DFT results

* KOs2O6 (Fd-3m): rVV10 a-axis length 10.229 Å [expt.: a = 10.101 Å (cubic beta-pyrochlore, X-ray diffraction)]
* A15 Ti3Au: vdW-DF2 a-axis length 5.207 Å [expt.: a = 5.1 Å (cP8)]
* Hf5Sn3 (P6_3/mcm): revPBE a-axis length 8.494 Å, unit-cell edge length c 5.765 Å [expt.: a = 8.39 Å (Mn5Si3 type)]
* D019 YAl3 (P6_3/mmc): RPBE a-axis length 6.341 Å, unit-cell edge length c 4.650 Å [expt.: a = 6.276, c = 4.582 Å]
* Gd2CuO4 (I4/mmm): r2SCAN0 a-axis length 3.874 Å, unit-cell edge length c 11.808 Å [expt.: a = 3.89, c = 11.85 Å (tetragonal)]
* rock-salt LaP (Fm-3m): optB88-vdW a-axis length 6.050 Å [expt.: a = 6.035 Å (B1)]
* BaEr2ZnO5 (Pnma): HSEsol a-axis length 12.104 Å, lattice parameter b 5.606 Å, unit-cell edge length c 6.939 Å [expt.: a = 7.045, b = 12.298, c = 5.694 Å (orthorhombic green phase (BaY2CuO5 type), (Pbnm setting, x-ray powder Rietveld refinement, on the paper's own axes)]
* Gd3Ga5O12 (Ia-3d): r2SCAN+rVV10 a-axis length 12.339 Å [expt.: a = 12.384 Å (garnet, single crystal, Czochralski grown, slightly Gd-rich)]